Compound	Space group	Case	Functional	Volume [Å³ per atom]	measured
Ti	Fm-3m	-	SevenNet-l3i5 (machine-learned potential)	17	Ti (P63/mmc): volume = 17.64 Å³/atom (diffraction)
Ba6MgPbO2	Fm-3m	-1% biaxial strain in the (001) plane	DFT-HSE06	34	-
elpasolite Cs₂NaYbF₆	-	-	r2SCAN+rVV10	17	-
γ′-trinickel aluminide	-	-	EAM (force field)	11	-